Simulation summary

formula & symmetry & case & expt. & method & remark & result \\
\hline
wurtzite InN & #186 & - & band gap 0.7 eV (300 K, direct) & r²SCAN0 & - & theoretical min. direct gap 1.57 eV \\
B2 AgMg & #221 & - & bulk modulus 67.6 GPa (beta', single crystal, 150 K, from single-crystal elastic constants) & HSE06+D3 & - & incompressibility 78 GPa \\
monoclinic HfO2 & P21/c & - & formation enthalpy -1145 kJ/mol (298 K, Barin thermochemical tables) & HSE06, corrected for spin-orbit coupling & - & formation energy from the elements -3.63 eV atom⁻¹ \\
orthorhombic SiP & #36 & - & formation enthalpy -62 kJ/mol (298 K, relative to white phosphorus) & BLYP & it relaxed far from the starting structure & formation energy from the elements -0.18 eV atom⁻¹ \\
orthorhombic Nb$_3$KO$_8$ & #63 & based on the r2SCAN crystal structure & - & HISS & - & theoretical min. direct gap 5.06 eV \\
orthorhombic BeBr$_2$ & #72 & - & a = 5.569, b = 10.405, c = 5.543 Å (diffraction, on the paper's own axes) & HSE06+D3 & - & lattice constant a 5.465 Å; b-axis lattice constant 10.371 Å; length of lattice vector c 5.479 Å \\
hexagonal ReB$_4$ & #194 & - & - & optB88-vdW & - & formation energy from the elements -0.15 eV atom⁻¹ \\
α-VNaO$_3$ & #15 & based on the r2SCAN crystal structure & formation enthalpy -1147 kJ/mol (monoclinic, 298 K) & RPA & - & formation energy from the elements -2.37 eV atom⁻¹ \\
L21 AlHfNi$_2$ & - & - & - & MACE-MPA-0 (a learned potential that was trained on PBE), at its own relaxed structure and not DFT's & - & volume per atom 14.1 A^3/atom \\
huebnerite MnWO4 & - & - & a = 4.824, b = 5.75, c = 4.99 Å (on the paper's own axes) & HSE06+D3 & D3 may have made this false & lattice constant a 4.782 Å; b-axis lattice constant 5.720 Å; length of lattice vector c 4.955 Å; angle between the a and c axes 91.09 deg \\
CsCl-type CsI & Pm-3m & - & band gap 6.2 eV & DFT (LDA) & - & theoretical min. direct gap 3.86 eV \\
perovskite CuKF$_3$ & #140 & - & - & AM05 & in its own antiferromagnetic order & net magnetic moment μ 0.00 μB per atom \\
orthorhombic Li$_2$GeO$_3$ & #36 & - & a = 9.634, b = 5.481, c = 4.843 Å (diffraction, on the paper's own axes) & BLYP & - & lattice constant a 9.728 Å; b-axis lattice constant 5.561 Å; length of lattice vector c 4.987 Å \\
CaSnSiO5 & C2/c & - & volume 12.16 Å³/atom (diffraction) & PBE+D3 & - & volume per atom 12.4 A^3/atom \\
SiI4 & Pa-3 & - & - & HSE06, corrected for spin-orbit coupling & - & theoretical min. direct gap 3.80 eV \\
orthorhombic TiOBr & #59 & - & a = 3.485 Å (short in-plane axis, on the paper's own axes) & DFT-PBEsol & - & lattice constant a 3.336 Å; b-axis lattice constant 4.003 Å; length of lattice vector c 8.165 Å \\
cubic Rh$_3$Sc & #221 & - & a = 3.898 Å (ordered Cu3Au type) & DFT-r2SCAN & - & lattice constant a 3.900 Å \\
delta-SnAu & - & - & formation enthalpy -30.8 kJ/mol (solution calorimetry) & DFT-r2SCAN & - & formation energy from the elements -0.13 eV atom⁻¹ \\
ottemannite Sn$_2$S$_3$ & #62 & - & formation enthalpy -0.5464 eV/atom (orthorhombic, 298 K) & DFT-PBE & - & formation energy from the elements -0.41 eV atom⁻¹ \\
tetragonal Cu$_2$Sb & #129 & - & volume 16.28 Å³/atom (diffraction) & DFT-PBE & - & volume per atom 16.7 A^3/atom \\
hcp Zn & #194 & - & volume 15.21 Å³/atom (diffraction) & HSE06+D3 & - & volume per atom 14.2 A^3/atom \\
cubic Cr$_2$ZnSe$_4$ & #227 & - & ordered moment 3 μB (for Cr, 4.2 K) & vdW-DF2 & - & spin moment at the Cr site 2.88 Bohr magnetons \\
orthorhombic perovskite OsNaO$_3$ & - & - & - & revPBE+D3 & - & formation energy from the elements -1.21 eV atom⁻¹ \\
ZnMn2O4 & I41/amd & - & band gap 1.7 eV (spinel, p-type) & DFT-PBEsol & - & theoretical energy band gap 0.73 eV \\